{"formula": "Ag₃Al₅", "sg": "Amm2", "case": "+1.5% [001] uniaxial strain", "xc": "EAM (force field)", "volume [Å³/atom]": 17}
{"formula": "TaW₂", "sg": "Fmmm", "case": "-1.2% [001] uniaxial strain", "xc": "PBEsol", "volume [Å³/atom]": 16}
{"formula": "Ga₄SSeTe₂", "sg": "P3m1", "case": "-2.4% (0001) biaxial strain", "xc": "PBEsol+D3(BJ)", "volume [Å³/atom]": 24}
{"formula": "N₄TiV₂W", "sg": "Pmm2", "case": "-1.6% (001) biaxial strain", "xc": "PBE", "volume [Å³/atom]": 9}
{"formula": "Ta3Sb2", "sg": "R-3m", "xc": "PBEsol", "volume [Å³/atom]": 21}
{"formula": "CoNi₃Si₈", "sg": "Cmmm", "xc": "PET-OMat-S (machine-learned potential)", "volume [Å³/atom]": 13}
{"formula": "α-AlC₂Ti₃", "case": "+3% [0001] uniaxial strain", "xc": "WC", "volume [Å³/atom]": 13}
{"formula": "Ag₂GeLi", "sg": "Fm3̄m", "xc": "SCAN", "volume [Å³/atom]": 16, "experimental value": "volume 15.82 Å³/atom (diffraction)"}
{"formula": "C₄TaZr₅", "sg": "P3m1", "case": "P = 3 GPa", "xc": "PBE", "volume [Å³/atom]": 15}
{"formula": "HfS₈Zr₃", "sg": "P1", "case": "-0.8% [100] uniaxial strain", "xc": "PBE", "volume [Å³/atom]": 21}
{"formula": "As₂CdSi", "sg": "R3m", "case": "+2.4% (0001) biaxial strain", "xc": "PBEsol", "volume [Å³/atom]": 25}
{"formula": "Mo2SeTe3", "sg": "P3m1", "case": "+1% uniaxial strain along [11-20]", "xc": "rev-vdW-DF2", "volume [Å³/atom]": 24}
{"formula": "Ir2GeSi", "sg": "P21", "case": "-0.75% biaxial strain in the (001) plane", "xc": "PBE", "volume [Å³/atom]": 14}
{"formula": "AgGaSTe", "sg": "Aem2", "xc": "PBEsol", "volume [Å³/atom]": 25}
{"formula": "Co₃Fe₂Ni", "sg": "Cm", "case": "+1.5% (100) biaxial strain", "xc": "EAM (force field)", "volume [Å³/atom]": 11}
{"formula": "4H-ZnSe", "sg": "P63mc", "case": "+3.6% biaxial strain in the (0001) plane", "xc": "PBEsol", "volume [Å³/atom]": 24, "experimental value": "unstrained ZnSe (F-43m): volume 22.55 Å³/atom (diffraction)"}
{"formula": "C₄SiTa₃", "sg": "P4̄3m", "case": "+3% [001] uniaxial strain", "xc": "CHGNet 0.3.0 (machine-learned potential)", "volume [Å³/atom]": 13}
{"formula": "HgS₂Se₂SiZn", "sg": "P4̄", "case": "+3% (110) biaxial strain", "xc": "PBEsol", "volume [Å³/atom]": 24}
{"formula": "AlGaP₂", "sg": "P3m1", "xc": "GFN1-xTB (tight binding)", "volume [Å³/atom]": 22}
{"formula": "Pt₂Se₆V", "sg": "P3̄m1", "xc": "LDA", "volume [Å³/atom]": 20}
{"formula": "GeO₄Si", "sg": "I4̄", "case": "-1.2% (110) biaxial strain", "xc": "PBEsol", "volume [Å³/atom]": 15}
{"formula": "Ge₂PbSi₂", "sg": "R3m", "case": "P = 1 GPa", "xc": "MACE-MPA-0 (machine-learned potential)", "volume [Å³/atom]": 25}
{"formula": "C₅Si₄Sn", "sg": "P3m1", "xc": "PBE+D3(BJ)", "volume [Å³/atom]": 11}
{"formula": "AuNiPdSn", "sg": "P3m1", "xc": "PET-OMat-S (machine-learned potential)", "volume [Å³/atom]": 19}